HSEsol predicts that D022 TiAl3 in I4/mmm has a DOS near EF (about ±0.2 eV) of 0.286 states/eV per atom and an average vF of 7.081 10⁵ m/s.
r2SCAN predicts that nickeline (nickel arsenide) in P63/mmc, No. 194 (+1.5% (0001) biaxial strain) has a DOS near EF (about ±0.2 eV) of 0.539 states/eV per atom, an average vF of 5.642 10⁵ m/s, an energy relative to the unstrained structure of 5.148 meV/atom and a half-trace of the in-plane stress tensor (compression negative) of 3.781 GPa.
LDA gives ordered Cd0.75Hg0.25Se in Pm-3m, No. 221 a DOS near EF (about ±0.2 eV) of 0.250 states/eV per atom.
r2SCAN predicts that FeIr2Co in Pmmn, No. 59 has a DOS near EF (about ±0.2 eV) of 0.987 states/eV per atom, a spin polarization near the Fermi level of 22.46 % and a largest on-site spin moment of 2.891 μ_B.
BEEF-vdW gives Ti3Ir2NiGa2Al in Amm2, No. 38 a DOS near EF (about ±0.2 eV) of 0.343 states/eV per atom.
LDA gives VTiCN in R3m, No. 160 a DOS near EF (about ±0.2 eV) of 0.425 states/eV per atom and an average vF of 4.235 10⁵ m/s.
LDA predicts that hexagonal WC in P-6m2 (+1.5% uniaxial strain along [11-20]) has a DOS near EF (about ±0.2 eV) of 0.130 states/eV per atom.
WC gives Ba4Ni in Fdd2 (-1% biaxial strain in the (001) plane) a DOS near EF (about ±0.2 eV) of 0.813 states/eV per atom.
r2SCAN predicts that Ti2W5 in Fmmm, No. 69 (-2.25% (001) biaxial strain) has a DOS near EF (about ±0.2 eV) of 0.856 states/eV per atom, an energy relative to the unstrained structure of 25.10 meV/atom and a half-trace of the in-plane stress tensor (compression negative) of -11.13 GPa.
PBEsol predicts that BaPdF5 in Immm, No. 71 has a DOS near EF (about ±0.2 eV) of 0.085 states/eV per atom.
r2SCAN gives FeSi-type manganese monosilicide a DOS near EF (about ±0.2 eV) of 0.280 states/eV per atom, a spin polarization near the Fermi level of -51.62 % and a largest on-site spin moment of 2.252 μ_B. Measurements on it find an ordered moment of 0.4 μB (for Mn, roughly, in the limit of 0 K).
rMS-RPBEl gives MoCr2Ge in Ama2 (at 3 GPa) a DOS near EF (about ±0.2 eV) of 0.667 states/eV per atom.
r2SCAN predicts that Co7Pd in Imm2, No. 44 has a DOS near EF (about ±0.2 eV) of 0.722 states/eV per atom, a spin polarization near the Fermi level of -65.98 % and a largest on-site spin moment of 1.962 μ_B.
r2SCAN+SOC predicts that Zr6AlCrO2 in Amm2, No. 38 (pressure: 4 GPa) has a DOS near EF (about ±0.2 eV) of 0.675 states/eV per atom.
WC predicts that ZrCoGa5 in P4/mmm, No. 123 has a DOS near EF (about ±0.2 eV) of 0.376 states/eV per atom.
PBEsol+SOC gives Ba2AuNiSb2 in P-6m2, No. 187 a DOS near EF (about ±0.2 eV) of 0.672 states/eV per atom.
PBEsol gives Y2ZrO2 in I4/mmm, No. 139 (same cell size and shape as La2ZrO2) a DOS near EF (about ±0.2 eV) of 1.060 states/eV per atom.
HSE06 predicts that TiMoCN in R3m (on the lattice of TiZrCN) has a DOS near EF (about ±0.2 eV) of 0.327 states/eV per atom and an average vF of 5.973 10⁵ m/s.
TM gives TiV2Ge2 in P4/mbm a DOS near EF (about ±0.2 eV) of 0.432 states/eV per atom.
EV93 predicts that FeCoSn in P63/mmc has a DOS near EF (about ±0.2 eV) of 1.014 states/eV per atom, a spin polarization near the Fermi level of -61.45 % and a largest on-site spin moment of 2.651 μ_B.
r2SCAN+rVV10 gives Ga4AlN2As3 in R3m (at 15 GPa) a DOS near EF (about ±0.2 eV) of 0.065 states/eV per atom.
LDA gives Mn3AgAl4 in Pmmm, No. 47 a DOS near EF (about ±0.2 eV) of 0.909 states/eV per atom, a spin polarization near the Fermi level of -56.43 % and a largest on-site spin moment of 1.557 μ_B.
WC predicts that Ni3CuAl2 in P3m1, No. 156 has a DOS near EF (about ±0.2 eV) of 0.716 states/eV per atom.
r2SCAN gives MgIrLi2 in F-43m a DOS near EF (about ±0.2 eV) of 0.315 states/eV per atom, a Voigt–Reuss–Hill shear modulus of 26.01 GPa, a Hill Young's modulus EH of 69.22 GPa, a relative energy vs. the I4/mmm polymorph of -45.54 meV/atom and a ν (Hill average) of 0.331.